{"formula": "MgCNi3", "sg": "Pm-3m", "case": "-3.6% biaxial strain in the (001) plane", "xc": "DFT-PBEsol", "ρ_calc [g/cm³]": 6.897, "average distance from each atom to its closest neighbor [angstrom]": 1.992, "shortest Mg–neighbor distance in the first coordination shell [angstrom]": 2.571, "longest center-to-vertex distance in the Mg coordination polyhedron [angstrom]": 2.654, "(001) out-of-plane strain [%]": 2.530}
{"formula": "Ag2InGa", "sg": "P4/mmm", "xc": "DFT (LDA)", "electronic DOS in a window of about ±0.2 eV centered on the Fermi energy [states/eV per atom]": 0.316}
{"formula": "NaAlSi", "sg": "P4/nmm", "xc": "DFT-r2SCAN", "mean atomic volume [Å³/atom]": 20.6, "experiment": "volume 21.03 Å³/atom (diffraction)"}
{"formula": "beryllium telluride", "sg": "F-43m", "case": "-1% [111] uniaxial strain", "xc": "DFT-PBEsol", "average electron effective mass [m_e]": 0.34}
{"formula": "SrSnTe2", "sg": "P4/mmm", "xc": "DFT (LDA)", "calculated E_g [eV]": 0.32}
{"formula": "AlSb", "sg": "F-43m", "case": "at 2 GPa", "xc": "PBEsol+D3", "mean atomic volume [Å³/atom]": 28.3, "experiment": "AlSb (F-43m) at ambient pressure: volume 28.86 Å³/atom (diffraction)"}
{"formula": "HfTiN2", "sg": "R3m", "xc": "DFT-PBEsol", "electronic DOS in a window of about ±0.2 eV centered on the Fermi energy [states/eV per atom]": 0.381, "⟨v_F⟩ [10⁵ m/s]": 4.779, "Voigt–Reuss–Hill shear modulus [GPa]": 86.19, "Young's modulus (Voigt–Reuss–Hill average) [GPa]": 226.9, "C11 [GPa]": 323.5, "C12 [GPa]": 148.4}
{"formula": "indium monophosphide", "case": "+1.5% [001] uniaxial strain, lateral dimensions fixed", "xc": "GLLB-SC", "calculated min. direct gap [eV]": 1.321, "experiment": "unstrained InP (zinc blende, F-43m): band gap 1.34 eV (300 K)"}